PBE run on norsethite BaC2MgO6 (R-3m, no. 166) finished: a-axis length = 5.079 Å, cell length c = 16.87 Å, crystallographic density Dx = 3.723 g/cm³, ⟨dNN⟩ = 1.542 Å, distance from barium to the closest atom in its first coordination shell = 2.970 Å, largest Ba–ligand distance in the first coordination shell = 3.326 Å [experiment: a = 5.022, c = 16.752 Å (X-ray diffraction); BaC2MgO6 (norsethite, R32): density = 3.838 g/cm³ (298 K, X-ray)]
PET-MAD-S 1.6 (machine-learned potential) run on Hf3Zr2N5 (R-3m), -2% biaxial strain in the (0001) plane finished: strain energy = 10.68 meV atom⁻¹, average in-plane stress (tensile positive) = -7.299 GPa